Calculated properties

- KBBF (KBe2(BO3)F2): HSE06 cell volume per atom 12.1 Å3/atom; vs observed: volume 11.78 Å³/atom (diffraction)
- Fe5(OH)4F6 (P-1): r²SCAN+U cell volume per atom 10.2 Å3/atom
- Li2PbO2 (Pmn21): r²SCAN cell volume per atom 14.0 Å3/atom
- Al3RhO6 (R3, no. 146): r²SCAN+rVV10 density 5.17 g/cm3, decomposition energy ΔE_d (compound minus competing phases) 44 meV per atom, cohesive energy per atom 6.13 eV/atom